{"compound": "orthorhombic magnesium tantalate (MgTa2O6)", "space_group": "No. 38", "measured": "MgTa2O6 (P42/mnm): volume 11.38 Å³/atom (diffraction)", "method": "HISS", "mean atomic volume [Å3/atom]": 17}
{"compound": "Ga2Al3O8", "space_group": "C2/m", "system": "+2% biaxial strain in the (010) plane, other dimensions held", "method": "hybrid DFT (HSE06)", "density of states N(E) averaged over approximately EF ± 0.4 eV [states/eV per atom]": 0.309, "strain energy per atom [meV per atom]": 10.37, "average in-plane normal stress (+ tensile, − compressive) [GPa]": 8.124}
{"compound": "tetragonal Fe2PdPt", "space_group": "No. 123", "method": "r2SCAN+SOC", "net magnetization [Bohr magnetons per atom]": 1.8}
{"compound": "rhombohedral SeTe3Zn4", "space_group": "No. 166", "system": "on the lattice of Sn4SeTe3", "method": "hybrid DFT (HSE06)", "calculated bandgap energy [eV]": 0.0}
{"compound": "orthorhombic O3VZn", "space_group": "No. 63", "method": "PET-OMat-S (machine-learned potential)", "mean atomic volume [Å3/atom]": 15}
{"compound": "Ti5Co", "space_group": "P4/mmm", "method": "revTPSS", "remark": "doubtful: it includes the strain energy of another functional's geometry", "formation energy per atom [eV/atom]": -0.1}
{"compound": "rhombohedral S3Sb4SeTe2", "space_group": "No. 160", "method": "rev-vdW-DF2", "remark": "doubtful: it includes the strain energy of another functional's geometry", "formation energy per atom [eV/atom]": -0.2}
{"compound": "rhombohedral InLuSe2", "space_group": "No. 160", "system": "+1% biaxial strain in the (0001) plane, other dimensions held", "method": "DFT (r2SCAN)", "strain energy per atom [meV per atom]": 1.595, "average in-plane normal stress (+ tensile, − compressive) [GPa]": 0.922}
{"compound": "CsSbCl6", "space_group": "R-3", "method": "DFT (PBEsol)", "electron effective mass [mₑ]": 1.04}
{"compound": "hexagonal InNZr2", "space_group": "No. 194", "system": "-1.5% biaxial strain in the (0001) plane", "method": "PET-OMat-S (machine-learned potential)", "softest optical mode frequency at q = 0 (negative if unstable) [1/cm]": 62.19}
{"compound": "SnZr3", "space_group": "I4/mmm", "method": "DFT (r2SCAN)", "ρ0λ within the basal plane [10⁻¹⁶ Ω m²]": 12.93, "ρ0λ along c [10⁻¹⁶ Ω m²]": 17.65}
{"compound": "monoclinic HgSe2Zn", "space_group": "No. 8", "system": "+2% uniaxial strain along [001]", "method": "hybrid DFT (HSE06)", "calculated smallest valence-to-conduction band gap at the same k-point [eV]": 0.864}
{"compound": "monoclinic Ca3Hg2P4", "space_group": "No. 12", "system": "on the lattice of Ca3Zn2P4", "method": "DFT (r2SCAN)", "remark": "doubtful: differences from other cells or methods may come from unequal k-meshes, smearings or other settings; without LO-TO splitting", "highest-frequency Γ mode without LO–TO splitting [1/cm]": 437}
{"compound": "tetragonal BaLaNa2", "space_group": "No. 123", "method": "DFT (PBEsol)", "density of states N(E) averaged over approximately EF ± 0.2 eV [states/eV per atom]": 1.316, "elastic stiffness coefficient c11 [GPa]": 25.18, "elastic stiffness coefficient c12 [GPa]": 2.19, "elastic stiffness coefficient c13 [GPa]": 8.36, "elastic stiffness coefficient c33 [GPa]": 20.22, "elastic stiffness coefficient c44 [GPa]": 8.04}
{"compound": "rhombohedral Cd4PbSTe4", "space_group": "No. 160", "system": "on the lattice of Cd4HgSTe4", "method": "ωB97X", "remark": "doubtful: the k-mesh, or the interpolation on it, may be too coarse", "calculated smallest valence-to-conduction band gap at the same k-point [eV]": 7.108}
{"compound": "tetragonal AgCoP", "space_group": "No. 129", "method": "DFT (PBEsol)", "density of states N(E) averaged over approximately EF ± 0.2 eV [states/eV per atom]": 0.783, "degree of spin polarisation around EF [%]": 17.03, "maximum atom-resolved spin moment [μB]": 0.415}
{"compound": "monoclinic scandium(III) sulfide (Sc2S3)", "space_group": "No. 15", "measured": "Sc2S3 (Fddd): formation enthalpy -1171.5 kJ/mol (298 K)", "method": "DFT (r2SCAN)", "formation energy per atom [eV/atom]": -2.2}
{"compound": "TaWCo6", "space_group": "P4/mmm", "method": "DFT (r2SCAN)", "lattice parameter a [Å]": 3.580, "unit cell dimension c [Å]": 7.155, "ρ [g/cm³]": 13.01, "average nearest-neighbor distance [Å]": 2.508}
{"compound": "triclinic Al2BaSe6Si", "space_group": "No. 1", "system": "+2.4% biaxial strain in the (010) plane", "method": "hybrid DFT (HSE06)", "remark": "without LO-TO splitting", "highest-frequency Γ mode without LO–TO splitting [1/cm]": 445}
{"compound": "cubic Cu3SbSe4", "space_group": "No. 215", "method": "DFT (PBEsol)", "softest optical mode frequency at q = 0 (negative if unstable) [1/cm]": 48.56}
{"compound": "trigonal LuRb2S4Sc", "space_group": "No. 164", "method": "DFT (PBEsol)", "hole eff. mass (directional harmonic avg.) [mₑ]": 0.574, "GH [GPa]": 31.03, "aggregate Young's modulus Y (VRH) [GPa]": 77.08, "elastic stiffness coefficient c11 [GPa]": 91.09, "elastic stiffness coefficient c12 [GPa]": 30.23}
{"compound": "BiSb3Se4Te2", "space_group": "Pm", "method": "HSE06+D3(BJ)", "electron effective mass [mₑ]": 0.11}
{"compound": "tetragonal BiOSe", "space_group": "No. 139", "method": "BLYP", "remark": "doubtful: it includes the strain energy of another functional's geometry", "formation energy per atom [eV/atom]": -0.7}
{"compound": "CuAl2BiSe2", "space_group": "I-4m2", "method": "M05-2X", "calculated smallest valence-to-conduction band gap at the same k-point [eV]": 2.843}